Formula  Symmetry  Case  Theory  Remark  Result  experimental value
Mg2ZnO3  Immm  (001) surface, 13.6 Å film  DFT-PBE  -  surface energy 1.99 J/m2  -
PtNi<sub>2</sub>Al<sub>3</sub> intermetallic  Cmmm  (010) facet, film thickness 6.2 Å  DFT-PBE  -  work function 4.84 eV  -
wurtzite zinc monoxide  P6<sub>3</sub>mc  (10-10) facet, film thickness 11.4 Å  DFT-PBE  -  surface energy 0.85 J/m2  -
ordered PbS<sub>0.5</sub>Se<sub>0.5</sub>  R-3m  -  DFT (r2SCAN)  -  volume 28.0 Å³/atom  -
TaNbC2  R-3m  (11-20) surface, 9.4 Å film  DFT (LDA)  -  density of states within about 0.2 eV of the Fermi level 0.417 states/eV per atom  -
Cu3Au-type Pt<sub>3</sub>Mn  -  (111) facet, film thickness 6.8 Å  DFT-PBE  -  work function 5.23 eV  -
ordered ZnS<sub>0.5</sub>Te<sub>0.5</sub>  R3m  (11-20) facet, film thickness 8.1 Å  DFT-PBE  -  ionization energy 5.44 eV  -
akimotoite (magnesium metasilicate)  -  substitutional Sn impurity at the Mg site (Sn<sub>Mg</sub>), site fraction 1/14  DFT (LDA)  -  theoretical widest gap near the Fermi level 3.432 eV; theoretical gap between filled and empty levels 3.432 eV  undoped MgSiO3 (enstatite, Pbca): band gap 8.8 eV (300 K, normal-incidence specular reflectance)
barium nitride Ba<sub>3</sub>N  P-31m  neutral vacant Ba site (Va<sub>Ba</sub>), Ba-rich case, periodic cell with 24 atoms  DFT (LDA)  -  defect formation energy 1.73 eV  -
Cu<sub>3</sub>In<sub>2</sub>GaS<sub>3</sub>Se<sub>3</sub>  P31m  -  DFT-PBE  doubtful: it includes the strain energy of another functional's geometry  energy of mixing from CuInSSe and CuGaSSe in the P3m1 structure -3.053 meV/atom  -
Cu  Fm-3m  -  DFT (r2SCAN)  -  volume 11.5 Å³/atom  volume 11.58 Å³/atom (diffraction)
ordered K<sub>0.8</sub>Na<sub>0.2</sub>Cl  C2/m  (100) facet, film thickness 19.1 Å  hybrid DFT (HSE06)  -  theoretical band gap 4.69 eV  -
AlWCN  P3m1  neutral vacant N site (Va<sub>N</sub>), supercell size: 36 atoms  DFT-PBE  -  mean outward shift of the defect site's first shell of neighbours -0.121 Å; largest shift of a host atom 0.185 Å  -
BiSbSeTe<sub>2</sub>  R3m  freestanding sheet, number of layers: 1  PBE+D3(BJ)  -  energy of formation -0.16 eV/atom  -
GeBiSbSe<sub>4</sub>  R3m  -  r2SCAN+rVV10  -  theoretical smallest direct gap 0.353 eV  -
hafnium vanadium oxide HfVO<sub>4</sub>  P2<sub>1</sub>  (001) facet, film thickness 14.9 Å  hybrid DFT (HSE06)  -  net moment 0.17 μB/atom  -